Computed values

[EAM (force field)] NiPtCuAl [F-43m]: lowest optical phonon at the zone centre (negative if imaginary) = 143.9 cm⁻¹
[DFT (PBE)] CdCoO2 [R3m] (remark: not the ground state): formation energy = -0.8 eV per atom
[DFT-LDA] AgAl2Cu [P4mm]: density of states within about 0.2 eV of the Fermi level = 0.353 states/eV per atom
[MACE-MPA-0 (machine-learned potential)] Ba2O6SbTa [R-3] (remark: doubtful: the cell is unstable against strain in DFT): elastic constant C11 = 140.1 GPa, elastic constant C12 = 164.5 GPa, elastic constant C13 = 91.77 GPa, elastic constant C33 = 182.5 GPa, elastic constant C44 = 28.80 GPa
[mBJ] Al2GaInO6 [R3]: theoretical smallest direct gap = 4.991 eV
[PET-OMat-S (machine-learned potential)] AgAlO2 [R3m]: volume = 11 Å³ per atom; vs experimental value: AgAlO2 (P63/mmc): volume 11.09 Å³/atom (diffraction)
[DFT (PBE)] Al2CS [R3m], under biaxial strain of -1% in the (0001) plane: lowest optical phonon at the zone centre (negative if imaginary) = 145.8 cm⁻¹, mean electronic relative permittivity = 7.009, long-wavelength refractive index (mean over directions) = 2.647
[DFT (PBEsol)] LuO7ScSi2 [C2]: hole mass (harmonic mean over directions) = 2.946 m_e
[PET-MAD-S 1.6 (machine-learned potential)] AlIn2PSb2 [I-4m2], with the lattice vectors of In2AlAsSb2: shear modulus (Hill average) = 24.40 GPa, Young's modulus (Hill average) = 61.85 GPa, elastic constant C11 = 80.79 GPa, elastic constant C12 = 17.98 GPa, elastic constant C13 = 33.76 GPa, elastic constant C33 = 66.23 GPa
[r2SCAN+D3(BJ)] AlB3N4 [Imm2], external pressure of 1.5 GPa (remark: doubtful): hole mass (harmonic mean over directions) = 1.128 m_e
[CHGNet 0.3.0 (machine-learned potential)] Fe3Na3NiO8 [R-3m]: lowest optical phonon at the zone centre (negative if imaginary) = 66.86 cm⁻¹
[optB86b-vdW] Ge6Mn3Nb3Y [P6mm]: magnetic moment = 0.4 μB per atom
[PET-OMat-S (machine-learned potential)] Rb4HCl3 [I4/mmm]: transverse speed of sound in a polycrystal = 1.727 km/s, elastic Debye temperature = 173.0 K
[GFN1-xTB (tight binding)] GeN4Si2 [Cc], under biaxial strain of -2% in the (001) plane: electron effective mass = 0.72 electron masses
[DFT (PBE)] cubic SrTiO3 [Pm-3m], +2.25% uniaxial strain along [111]: volume = 12 Å³ per atom; vs experimental value: unstrained SrTiO3 (Pm-3m): volume 11.85 Å³/atom (diffraction)
[HSE06@PBE] Cl4HgZn, 2D slab: electron affinity = 4.3 eV
[DFT-LDA] Co2InScZr [Cmmm], external pressure of 7.5 GPa: density of states within about 0.2 eV of the Fermi level = 0.917 states/eV per atom
[DFT (PBE)] Al2Ga3InN6 [P-4m2], under biaxial strain of -2.25% in the (110) plane: volume = 12 Å³ per atom
[PBE+D3(BJ)] TiReS3Se [P3m1], at 3 GPa: change in volume = -5.189 %
[PET-MAD-S 1.6 (machine-learned potential)] zinc-blende CdS: volume = 25 Å³ per atom; vs experimental value: volume 24.81 Å³/atom (diffraction)
[PBEsol+D3] AuCl4In [C2/m]: theoretical smallest direct gap = 1.067 eV
[HSE06 hybrid DFT] O2W, 2D slab: theoretical band gap = 2.1 eV
[PBE+D3(BJ)] AlAsGaSb [P3m1], under biaxial strain of -1% in the (0001) plane: volume = 25 Å³ per atom
[PBE+D3(BJ)] Ba2CdH8Sn [P4mm], under biaxial strain of -2% in the (001) plane: lattice constant a = 4.060 Å, lattice constant c = 10.38 Å, density = 4.990 g/cm³, mean distance to the nearest neighbour = 2.190 Å, shortest distance from Ba to its first shell of neighbours = 2.544 Å, longest distance from Ba to its first shell of neighbours = 2.997 Å